Calculated properties

We ran r2SCAN+rVV10 on NdAuTe [P4/nmm] and found that its volume is 27.3 Å³ per atom.
When Hf4TaGe3 [I4/mcm] is calculated with GGA-PBEsol, the volume is 17.9 Å³ per atom.
We ran r2SCAN+rVV10 on CsSi3P2 [Amm2] and found that its volume is 26.6 Å³ per atom.
When copper germanium sulphide (Cu2GeS3) [Cmc2_1] is calculated with HSE, the volume is 18.7 Å³ per atom.
When MnPd4In [Cmcm] is calculated with r²SCAN, the volume is 15.7 Å³ per atom.
When MgScReN4 [P4_122] is calculated with r²SCAN, the volume is 11.7 Å³ per atom.
When Cu8Mo3O16(SO4) [Pm] is calculated with HSE, the volume is 13.4 Å³ per atom.
When KGaTi2O6 [C2/c] is calculated with r2SCAN+rVV10, the volume is 12.9 Å³ per atom.
We ran r²SCAN on NiPd5Pt2 [P4/mmm] and found that its volume is 14.5 Å³ per atom.
When Ti3Ru6AlSi2 [Immm] is calculated with r²SCAN, the volume is 13.4 Å³ per atom.
When Cd4(OH)ICl2F4 [R-3m] is calculated with HSE06+D3, the volume is 17.4 Å³ per atom.
When BeGaB3O7 [P21/m] is calculated with HSE, the volume is 7.6 Å³ per atom.
We ran HSE on BiAs3O6 [P2_1] and found that its volume is 18.1 Å³ per atom.
When Hf2TiW3 [P6_3/mmc] is calculated with r²SCAN, the volume is 18.1 Å³ per atom.
In the lab, AgF (Fm-3m) shows a volume of 14.89 Å³/atom (diffraction). When B1 silver monofluoride is calculated with r2SCAN+rVV10, the volume is 14.6 Å³ per atom.
When TaV4C5 [I4/m] is calculated with r²SCAN, the volume is 9.4 Å³ per atom.